AlSb (space group F-43m) by GW (G0W0 from PBE) => computed bandgap 1.70 eV [observed: band gap = 1.62 eV (cubic, 298 K)]
hcp Cu, biaxially strained by +0.75% in the (10-10) plane by LAK => computed bandgap 0.00 eV [observed: unstrained Cu (Fm-3m): band gap = 0 eV (a metal, no gap)]
SnGe3Se4 (space group Pm) by GW (G0W0 from PBE) => computed bandgap 0.82 eV
KNbO<sub>3</sub> (space group Amm2, orthorhombic), [100] axis strained uniaxially by +1% by PBEsol => computed bandgap 2.06 eV